DFT results

Compound  Symmetry  Case  Theory  Remark  Result  expt.
Sn2GeSi2  R3m  +1% biaxial strain in the (0001) plane  LDA  -  density of states within about 0.2 eV of the Fermi level 0.024 states/eV per atom; energy relative to the unstrained cell 2.365 meV/atom; mean in-plane stress, positive in tension 1.485 GPa  -
HfCu3  P63/mmc  -  PBEsol  -  density of states within about 0.4 eV of the Fermi level 0.801 states/eV per atom  -
ZrGeSiO6  P2  -  PBEsol  doubtful: it includes the strain energy of another functional's geometry  formation energy -2.55 eV/atom  -
Ca3PbF8  Pm-3m  -  SevenNet-0 (machine-learned potential)  -  formation energy -3.51 eV/atom  -
cubic titanium(II) hydride  -  -  r2SCAN  -  volume 7.1 Å³/atom  volume 7.25 Å³/atom (diffraction)
CsCuCl3  C2221  +1% biaxial strain in the (001) plane, other dimensions held  PBEsol  -  mean distance to the nearest neighbour 2.486 Å; shortest distance from Cl to its first shell of neighbours 2.207 Å; longest distance from Cl to its first shell of neighbours 2.346 Å  -
NiBr2 (nickelous bromide)  -  isolated sheet, -1% uniaxial strain in its plane, at right angles to a shortest lattice vector  PBE  -  ionization potential 5.79 eV  -
SnSi3  P-4m2  +1.5% uniaxial strain along [110]  revPBE  -  energy relative to the unstrained cell 1.537 meV/atom; uniaxial stress, positive in tension 1.367 GPa  -
diamond cubic elemental silicon  Fd-3m  -  WC  -  volume 20.2 Å³/atom  volume 20.02 Å³/atom (298 K, diffraction)
MgCdZnS3  P3m1  -  PBE  -  elastic Debye temperature 286.8 K  -
Zr3CN2  P-3m1  -  PBE  doubtful  mean distance to the nearest neighbour 2.301 Å; lattice constant c 8.016 Å  -
TaMoS4  P-6m2  +2% biaxial strain in the (0001) plane  revPBE  -  density of states within about 0.2 eV of the Fermi level 0.399 states/eV per atom  -
RuRhAg2  P4/mmm  -  PBE  -  formation energy 0.67 eV/atom  -
Rb2CuSbCl6  P-3m1  at 4.5 GPa  PBEsol  -  volume 23.2 Å³/atom  -
NbCu  R-3m  -  PBEsol  -  density of states within about 0.2 eV of the Fermi level 0.845 states/eV per atom; mean Fermi velocity 5.376 10⁵ m/s  -
Zr4Al2CN  P-3m1  -  PBEsol  -  formation energy -0.97 eV/atom  -
In3AlSb4  Cm  Cm order with 33% unlike pairs  PET-OMAD-S (machine-learned potential)  -  formation energy -0.08 eV/atom  -
LaB2  I4/mmm  -  PW91  -  lowest optical phonon at the zone centre (negative if imaginary) 141.8 cm⁻¹  -
ScLuTa2O8  P2  -  PBE  -  density 7.910 g/cm³; mean distance to the nearest neighbour 1.978 Å; lattice constant a 4.937 Å; lattice constant b 5.791 Å; lattice constant c 5.216 Å; β of the conventional cell 92.23 °  -
In3AlP2Sb2  R3m  -0.5% uniaxial strain along [11-20]  PBEsol  -  volume 28.4 Å³/atom  -
KHgCl3  Pm-3m  -  r2SCAN  -  formation energy -1.30 eV/atom  KHgCl3 (phase not stated): formation enthalpy -671.1 kJ/mol
Cr2FeRuN  P4/mmm  -  PBEsol  -  formation energy -0.20 eV/atom  -
LiSbS2  C2/c  +0.8% uniaxial strain along [010]  SevenNet-0 (machine-learned potential)  -  energy relative to the unstrained cell 0.114 meV/atom; uniaxial stress, positive in tension 0.193 GPa  -
MgCd2ZnS4  Pm  -  LDA  -  volume 22.0 Å³/atom  -
MgO  Fm-3m  -2.4% uniaxial strain along [111]  r2SCAN  -  calculated band gap 5.76 eV  unstrained MgO (magnesia, Fm-3m): band gap 7.8 eV
KLaZr2O6  Pmm2  -  LDA  -  calculated smallest direct gap 3.492 eV  -
Hf2Au  I4/mmm  -  PBE  without LO-TO splitting  highest zone-center phonon 167 cm-1  -
Mn (elemental manganese)  Fm-3m  -  PBEsol  -  density 8.817 g/cm³; mean distance to the nearest neighbour 2.446 Å; lattice constant a 3.459 Å; mean distance from the Mn site to its 12 nearest neighbours 2.446 Å  Mn (I-43m): density 7.39 g/cm³ (298 K)
MgZn5O6  P3m1  +1% biaxial strain in the (0001) plane  PBE  -  energy relative to the unstrained cell 1.632 meV/atom; mean in-plane stress, positive in tension 2.017 GPa  -
GeHfCSn  R3m  -  PET-OMAD-S (machine-learned potential)  -  bulk modulus 101 GPa  -
SnSi3CGe3  Pmm2  -  PET-OMAD-S (machine-learned potential)  -  formation energy 0.18 eV/atom  -
Ir2TlPb2  P-3m1  -  PET-OMat-S (machine-learned potential)  -  volume 22.6 Å³/atom  -